First-principles data

With DFT (PBE), we obtain for 211 MAX phase AlNb2C (+1.5% biaxial strain in the (0001) plane) a volume of 14.9 Å³ per atom. As measured, unstrained TiSO5 (Pnma) has a volume of 12.95 Å³/atom (298 K, diffraction). Calculations on TiSO5 (space group Pnma) (-0.8% biaxial strain in the (001) plane) with DFT (PBEsol) yield a volume of 13.6 Å³ per atom. In the lab, unstrained NiBr2 (R-3m) shows a volume of 24.21 Å³/atom (diffraction). Calculations on NiBr2 (space group R-3m) (+0.8% biaxial strain in the (0001) plane) with vdW-DF-C09 yield a volume of 22.6 Å³ per atom. With DFT (PBE), we obtain for VTiO4 (space group Pc) (+0.5% uniaxial strain along [001]) a volume of 10.4 Å³ per atom.